crystal, symmetry, theory, volume [Å³/atom], expt.
Sc5MgOs4, P4/m, r2SCAN meta-GGA, 17.4, -
In4S3, C2/m, r2SCAN meta-GGA, 27.0, -
TiPtSi, F-43m, r²SCAN+rVV10, 16.7, -
K2Si2O5, Pbcn, HSE06 hybrid DFT, 16.6, "K2Si2O5 (Cc): volume 15.15 Å³/atom (150 K, diffraction)"
Sc2O2S, P-3m1, r2SCAN meta-GGA, 13.6, Sc2O2S (P63/mmc): volume 13.43 Å³/atom (diffraction)
Dy2AlVO6, P2_1/c, r²SCAN+U, 10.7, -
Ta8MoGa2Sn, Cccm, r2SCAN meta-GGA, 17.4, -
Cs8Ta6O19, I4/m, r2SCAN meta-GGA, 21.0, volume 20.67 Å³/atom (diffraction)
Rb2Zn2P2Cl, I4/mmm, DFT (PBEsol), 23.8, -
chalcopyrite ZnSiSb2, -, r²SCANh, 27.3, -
Sc3Mg7N2, R-3m, r2SCAN meta-GGA, 19.1, -
GeTe2Se2S6O18F6, P-1, r²SCAN+D4, 16.6, -
Y3Ni4Be2B6, Pmmm, r2SCAN meta-GGA, 10.9, -
SrCd3O4, P2/c, HSE06 hybrid DFT, 13.9, -
Al16SiAs15, I-43m, r2SCAN meta-GGA, 22.9, -
LiAu2Sn2, Pmmn, r2SCAN meta-GGA, 21.2, -
CaYNi2H6, Fm-3m, DFT (PBEsol), 8.5, -
briartite (Cu2FeGeS4), -, r²SCAN+U, 18.7, volume 18.63 Å³/atom (diffraction)
TiW, Fd-3m, r2SCAN meta-GGA, 16.1, -
BaMgZnSb2, P3m1, r2SCAN meta-GGA, 30.8, -
Sn5Ge, Ccce, r2SCAN meta-GGA, 34.0, -
ordered PbZr0.5Ti0.5O3, R3m, HSE06 hybrid DFT, 13.4, -
K2AuGa, R3m, r²SCAN+rVV10, 38.5, -
Al9Sb7Te3, Imm2, r²SCAN+rVV10, 31.1, -
Cs2CoReO6, P1, r²SCAN+U, 21.5, -
Li2ZnTiO4, Pmn21, r²SCAN+U, 11.1, -
Nb3Mo3AlSi, R3, r2SCAN meta-GGA, 15.9, -
Ta2W3Sb2, I4/mmm, r2SCAN meta-GGA, 19.8, -
Mg5Al15O3, P4/mmm, r2SCAN meta-GGA, 14.9, -
Zn3AlPS3, Amm2, r2SCAN meta-GGA, 19.8, -
ordered Ga0.5Al0.5, P-3m1, r2SCAN meta-GGA, 16.8, -
Dy4MgRu, F-43m, r2SCAN meta-GGA, 26.5, -